First-principles data

BaMgTe2 [Cmcm] was studied in r2SCAN meta-GGA, where its theoretical minimum direct band gap equals 2.125 eV. BeCd3S4 [I-42m] was studied in HSE06 hybrid DFT, where its theoretical minimum direct band gap equals 2.723 eV. sodium hydrosulfide [P2₁/m] was studied in r2SCAN meta-GGA, where its theoretical minimum direct band gap equals 3.963 eV. AgZn2BO4 [I-42m] was studied in r2SCAN meta-GGA, where its theoretical minimum direct band gap equals 1.805 eV. Within HSE06 hybrid DFT, HgSnCs₂Br₆ [R3̄] (+3.6% biaxial strain in the (0001) plane, other dimensions held) is found to have a theoretical minimum direct band gap of 1.762 eV, a strain energy of 15.01 meV atom⁻¹ and a mean in-plane stress (negative in compression) of 1.599 GPa. Within DFT (PBEsol), AlInP₂ [I4̄2d] (+3% biaxial strain in the (001) plane, other dimensions held) is found to have a theoretical minimum direct band gap of 1.306 eV. Experiment gives In0.5Al0.5P (zincblende random alloy, F-43m) a smallest direct gap of 2.6 eV (film, low-temperature optical absorption). AlGa₂N₂P [Imm2] (+1.6% biaxial strain in the (001) plane) was studied in HSE06 hybrid DFT, where its theoretical minimum direct band gap equals 1.306 eV. Within r2SCAN meta-GGA, BiSrAsO₆ [P312] (+2.4% biaxial strain in the (0001) plane, other dimensions held) is found to have a theoretical minimum direct band gap of 1.907 eV. HgCaC₄N₄S₄ [I4̄] was studied in OFR2, where its theoretical minimum direct band gap equals 2.326 eV. Bi₄SSe₃Te₂ [R3m] was studied in HSE06+D3(BJ), where its theoretical minimum direct band gap equals 0.877 eV and its hole effective mass (harmonic mean over directions) equals 0.191 m0. Within RS-DDH, strontium orthosilicate [I4/mmm] is found to have a theoretical minimum direct band gap of 7.080 eV. lithium orthoniobate [I4/mmm] (at 4.5 GPa) was studied in HISS+SOC, where its theoretical minimum direct band gap equals 3.459 eV. Within evGW@r²SCAN, Al₂InScN₄ [C2/m] is found to have a theoretical minimum direct band gap of 3.896 eV. Within HSE06 hybrid DFT, Pb2HfZrO6 [P1] (at 3 GPa) is found to have a theoretical minimum direct band gap of 3.858 eV. Al₂GeTe [I4̄2d] was studied in DD-PBE0, where its theoretical minimum direct band gap equals 1.537 eV. hafnium oxide [Pca2₁] (-2% biaxial strain in the (100) plane) was studied in DD-RSH-CAM, where its theoretical minimum direct band gap equals 7.357 eV. In experiments on unstrained HfO2 (monoclinic, P21/c), the smallest direct gap is 5.61 eV (powder, 300 K, diffuse reflectance). cesium bromide [P6₃/mmc] (started as P63/mmc) was studied in DFT (PBEsol), where its theoretical minimum direct band gap equals 3.991 eV. In experiments on CsBr (Pm-3m), the band gap is 7.3 eV. Within HSE06 hybrid DFT, B3N2As [I-4m2] (at 5 GPa) is found to have a theoretical minimum direct band gap of 1.956 eV. Within HSE06 hybrid DFT, B2 magnesium oxide is found to have a theoretical minimum direct band gap of 5.264 eV. Measurements on MgO (Fm-3m) find a band gap of 7.8 eV. Li2Be2PAs [P-6m2] was studied in HSE06 hybrid DFT, where its theoretical minimum direct band gap equals 2.440 eV. rhombohedral perovskite lanthanum aluminate (+2.25% shear strain between [1-100] and [11-20]) was studied in HSE06 hybrid DFT, where its theoretical minimum direct band gap equals 5.119 eV. Experimentally, unstrained LaAlO3 (perovskite, R-3c) has a band gap of 5.6 eV. Within r²SCAN+D3(BJ)-ATM, α-PbO2-type tin dioxide [Pbcn] (+5.4% shear strain between [010] and [100]) is found to have a theoretical minimum direct band gap of 2.131 eV. As measured, SnO2 (Pbcn) has a band gap of 3.74 eV (film, optical transmission). MgCaSe₂ [Cmcm] was studied in r2SCAN meta-GGA, where its theoretical minimum direct band gap equals 2.911 eV. SrMg₂Br₆ [P6̄2m] was studied in PBE0, where its theoretical minimum direct band gap equals 3.979 eV.